BaMg(CO3)2 (R-3m) was studied in r²SCAN, where its E_form equals -2.33 eV per atom. As measured, it has a formation enthalpy of -2351 kJ/mol, or -2.437 eV/atom (powder, 298.15 K, temperature dependence of the solubility product). Within r2SCAN with HSE06 band edges, a missing oxygen atom in Sr2TiO(PO4)2 (Cc, monoclinic) (position 4a, x/a = 0.0, y/b = 0.21, z/c = 0.0) (remark: further charges may be stable) is found to have a FWHM at 300 K of the luminescence from hole capture by a centre of charge +1 of 0.76 eV. Within HSE06, a substitutional nitrogen impurity at the sulfur site in K3VO3S (P21/m, monoclinic) is found to have a charge-state transition level (+/0) referenced to the VBM of 0.89 eV, a donor ionization energy (+/0) of 3.44 eV, an acceptor ionization energy (0/-) of 2.27 eV and a charge-state transition level (0/-) under the CBM of 2.07 eV. a PrTeCl(111) slab (P4/nmm, tetragonal) (Pr-terminated, with Te beneath, from the bulk band edges) was studied in r2SCAN+rVV10 (remark: 4f levels left out), where its VBM depth below vacuum equals 4.56 eV. An interstitial hydrogen atom next to a substitutional lithium impurity at the zinc site in InGaZnO4 (P2/m, monoclinic) (ordered alloy) was studied in HSE06, where its charge-state transition level (+/0) referenced to the VBM equals 0.14 eV and its donor ionization energy (+/0) equals 2.84 eV. The (111) surface of Fe2Al9 (P21/c) (ending in Al over Al and 2 Al) was studied in r²SCAN, where its E_vac − EF equals 4.11 eV. Within r²SCAN, a neutral missing aluminum atom in LaAuAl (Pnma, orthorhombic) (aluminum chemical potential at its upper limit) is found to have an energy of formation of 1.17 eV. Within r²SCAN, a BiFeO4(101) slab (I41md, tetragonal) (terminated by a half layer of O, with Bi, O and BiO2 beneath) is found to have an E_vac − EF of 4.77 eV. Within r2SCAN+rVV10, MnTiS4 (P2/m, monoclinic) is found to have a monolayer thickness excluding van der Waals radii of 2.79 Å, a lattice strain on going from bulk to free-standing monolayer of 0.0 %, a bulk interlayer spacing of 5.73 Å and a shortest interlayer contact distance d_min of 3.55 Å. Within HSE06, a zirconium–oxygen divacancy in monoclinic ZrO2 (remark: the host may rearrange around v_O–v_Zr(0)) is found to have a charge-state transition level (0/2-) referenced to the VBM of 1.65 eV and a charge-state transition level (0/2-) under the CBM of 3.56 eV. Within r²SCAN, Br migration by the interstitial mechanism in GaAs (F-43m) (zinc-blende, charge +1) is found to have an E_mig for 3D diffusion of 1.13 eV. Ruddlesden–Popper La4Co3O10 (P21/c, monoclinic) was studied in r²SCAN, where its Co–O nearest-neighbor distance equals 1.92 Å and its La–O nearest-neighbor distance equals 2.38 Å. A substitutional fluorine impurity at the sulfur site in BiInS3 (P21/m, monoclinic) (Wyckoff position 2e (0.43, 0.25, 0.15), at the chemical potential limit most favorable to the defect) was studied in r2SCAN+rVV10 with HSE06 band edges (remark: further charges may be stable), where its formation energy E_f of the defect with charge +1 for a Fermi level at the top of the valence band equals -0.73 eV and its formation energy E_f of the defect with charge 0 for a Fermi level at the top of the valence band equals 1.18 eV. Within r2SCAN with HSE06 band edges, a substitutional lanthanum impurity at the calcium site in CaSc2S4 (Pnma, orthorhombic) is found to have a charge-state transition level (+/0) referenced to the VBM of 2.24 eV and a donor ionization energy (+/0) of 0.02 eV. Within r²SCAN, the (100) surface of Sc3RhC4 (Immm) (ending in Sc3RhC4 over Sc3RhC4) is found to have a change in distance of the outermost Sc atoms from the slab midplane on relaxation of -0.07 Å, a change in distance of the outermost Rh atoms from the slab midplane on relaxation of -0.10 Å and a change in distance of the outermost C atoms from the slab midplane on relaxation of -0.14 Å. Within r2SCAN+rVV10, a C7H9Cl4Hg2NO(-111) slab (P-1, triclinic) (H-terminated, with H and H beneath, from the bulk band edges) is found to have a VBM depth below vacuum of 6.92 eV. Within r2SCAN with HSE06 band edges, Ho on Ba's site in Ba3SiO5 (I4/mcm) (site 8h at 0.18 0.68 0) (remark: further charges may be stable) is found to have a number of unpaired non-4f electrons (q = +1) of 0.00 and a number of unpaired non-4f electrons (q = 0) of 1. Within HSE06, the (010) surface of AuScSnSeS2 (Cmcm) (ending in Sn over Au, from the bulk band edges) is found to have a VBM depth below vacuum of 4.68 eV. Si vacancy in Li2In2SiSe6 (Cc) was studied in r2SCAN+rVV10 with HSE06 band edges (remark: further charges may be stable), where its charge-state transition level (2+/0) referenced to the VBM equals 0.91 eV, its charge-state transition level (2+/0) under the CBM equals 1.55 eV, its charge-state transition level (0/2-) referenced to the VBM equals 1.81 eV and its charge-state transition level (0/2-) under the CBM equals 0.64 eV. A missing zinc atom in ordered ZnSe0.2S0.8 (I-4m2, tetragonal) (4e Wyckoff site, (x, y, z) = (0, 0, 0.2)) was studied in r2SCAN with HSE06 band edges (remark: further charges may be stable), where its zero-phonon line energy E_ZPL for capture of an electron by the defect with charge -1 equals 1.69 eV, its reorganisation energy λ for electron capture by a centre of charge -1 equals 0.37 eV, its average phonon energy for electron capture in charge state -1 equals 21 meV, its lower-bound estimate of the Huang–Rhys parameter S for electron trapping in charge state -1 equals 17.3, its classical activation energy for non-radiative electron capture by a centre of charge -1 equals 1.18 eV and its luminescence band maximum for radiative capture of an electron by the defect with charge -1 equals 1.32 eV. Within r²SCAN, a LaPt2Cu3(010) slab (Cmmm, orthorhombic) (terminated by a half layer of LaCu, with Cu beneath) is found to have an E_vac − EF of 3.02 eV. Within r2SCAN+rVV10, a CdI2-type GeI2(0001) slab (P-3m1, trigonal) (I-terminated, with Ge beneath) is found to have a change in distance of the outermost I atoms from the slab midplane on relaxation of 0.00 Å. Within r²SCAN, the (10-10) surface of NdCuSi (P63/mmc) (ending in 2 Nd over CuSi) is found to have an E_vac − EF of 2.66 eV. V_Ga-mediated Si_Ga diffusion in wurtzite GaN (q = -2) was studied in HSE06 (remark: this method missed its lab check), where its Em in the (0 0 1) plane equals 3.59 eV.